At the PET-MAD-S 1.6 (machine-learned potential) level, delta-YH2 [Fm-3m] shows a bulk modulus B0 of 71 GPa. Experimentally, it has a bulk modulus of 85.34 GPa (polycrystal, resonant ultrasound spectroscopy).
At the SevenNet-l3i5 (machine-learned potential) level, BiCl2N2Sb [Cmmm] shows a bulk modulus B0 of 89 GPa.
According to r²SCAN, Mn2SnV [Fm-3m] (remark: doubtful) has a bulk modulus B0 of 98 GPa.
According to PET-OMat-S (machine-learned potential), Al5Au4Sn3 [P-42m] has a bulk modulus B0 of 81 GPa.